Sr2SbAs5 (Cm, no. 8) by r2SCAN+D3(BJ) → volume 26.6 Å³ per atom
CoSnF6 (R-3) by N12-SX → calculated band gap 4.73 eV
TaRh3 (R-3m, no. 166) by GGA-PBEsol → density of states within about 0.4 eV of the Fermi level 0.582 states/eV per atom
BaAl2S4 (I422, no. 97) by GGA-PBEsol (remark: doubtful) → mean electron mass 0.62 electron masses
Al4P3As (P-4m2), +1.6% uniaxial strain along [100], other dimensions held by HSE → calculated band gap 2.08 eV
Zr2AgAuZn2 (Amm2, no. 38) by HISS → volume 17.8 Å³ per atom
Cr8Al3B (P422) by MACE-MPA-0 (machine-learned potential) → energy of formation 0.20 eV per atom
CsKBiF6 (P3m1, no. 156) by GGA-PBEsol (remark: without LO-TO splitting) → top optical phonon 460 cm⁻¹
CaWO4 (P2/c, no. 13), -0.8% biaxial strain in the (100) plane by r²SCAN → lowest optical phonon at the zone centre (negative if imaginary) 84.01 cm⁻¹, mean electronic relative permittivity 3.926, long-wavelength refractive index (mean over directions) 1.981 [observed: unstrained CaWO4 (I41/a): electronic permittivity = 3.5 (single crystal, along c); unstrained CaWO4 (tetragonal, I41/a): refractive index = 1.92 (anisotropic)]
Sr2SbCl (R-3m, no. 166) by GGA-PBEsol → volume 33.3 Å³ per atom
Zr3CuAu2Ga3Sn3 (P-1, no. 2) by r²SCAN → lattice constant a 5.835 Å, lattice constant b 6.016 Å, lattice constant c 7.308 Å, density 9.537 g/cm³, mean distance to the nearest neighbour 2.872 Å, shortest distance from Au to its first shell of neighbours 2.900 Å
AuAlS2 (P3m1, no. 156), on the lattice of AgAlS2 by r2SCAN+D4 → calculated smallest direct gap 1.790 eV
Sr2Ru4Si3Ge (Amm2) by HISS → volume 18.4 Å³ per atom
HP-Bi2O3 (P31c, no. 159), +0.8% biaxial strain in the (10-10) plane by LDA → volume 15.4 Å³ per atom [observed: unstrained Bi2O3 (P-421c): volume = 16.91 Å³/atom (diffraction)]
MgZnAl (Imma, no. 74) by PET-OMAD-S (machine-learned potential) (remark: without LO-TO splitting) → top optical phonon 390 cm⁻¹
Nb2MoAu (Fm-3m, no. 225) by GGA-PBEsol → volume 16.9 Å³ per atom
Ca4SSe2Te (P-4m2, no. 115) by r²SCAN → mean electron mass 0.33 electron masses
SnSi3CGe3 (P3m1, no. 156) by HSE → density of states within about 0.2 eV of the Fermi level 0.017 states/eV per atom, shear modulus (Hill average) 66.45 GPa, Young's modulus (Hill average) 161.0 GPa, elastic constant C11 190.9 GPa, elastic constant C12 49.98 GPa, elastic constant C13 31.35 GPa
Cd3ZnS3Te (Pm), +0.5% biaxial strain in the (010) plane by Stillinger-Weber (force field) (remark: without LO-TO splitting) → top optical phonon 424 cm⁻¹
Ca2CdO3 (P-3m1, no. 164), on the lattice of Ca2MgO3 by GGA-PBEsol → static permittivity 12.8
Zr4C3N (Cmmm, no. 65) by TM → density of states within about 0.2 eV of the Fermi level 0.193 states/eV per atom
Nb2CrCu (Fm-3m, no. 225) by PET-OMAD-S (machine-learned potential) → volume 14.6 Å³ per atom
tetragonal BaWO4, started as I41/a by LDA → energy of formation -2.91 eV per atom [observed: formation enthalpy = -407.7 kcal/mol (298 K)]
Li2AgAuTiS4 (I222) by r²SCAN → energy of formation -1.04 eV per atom
Hg5S4Te (I-4m2, no. 119) by Stillinger-Weber (force field) → lowest optical phonon at the zone centre (negative if imaginary) 36.95 cm⁻¹
BaSr2In4O9 (R32, no. 155) by SevenNet-l3i5 (machine-learned potential) → bulk modulus 110 GPa
LaRh2Zn3 (P6/mmm) by r²SCAN → density of states within about 0.2 eV of the Fermi level 0.460 states/eV per atom, Drude plasma energy (mean over directions) 4.646 eV, Drude plasma energy (in the basal plane) 4.080 eV, Drude plasma energy (along c) 5.609 eV, resistivity times mean free path, ρλ (mean over directions) 12.63 10⁻¹⁶ Ω m², resistivity times mean free path, ρλ (in the basal plane) 15.99 10⁻¹⁶ Ω m²
Ar (P6_3/mmc, no. 194), at 3 GPa by HSE06+D3 (remark: without LO-TO splitting) → top optical phonon 132 cm⁻¹
CsBaF3 (R3c, no. 161) by r²SCAN → mean electron mass 0.49 electron masses
Na2ScSbTe4 (P2/m, no. 10) by PET-OMat-S (machine-learned potential) (remark: without LO-TO splitting) → top optical phonon 210 cm⁻¹
ZrSn3O8 (Cm, no. 8) by PET-OMat-S+D3(BJ) (machine-learned potential) → highest zone-centre vibration of the computed cell 851.0 cm⁻¹, energy of mixing from SnO2 and ZrO2 in the C2/m structure -0.889 meV/atom
KCdSb (P6_3/mmc, no. 194) by r2SCANh → calculated band gap 0.94 eV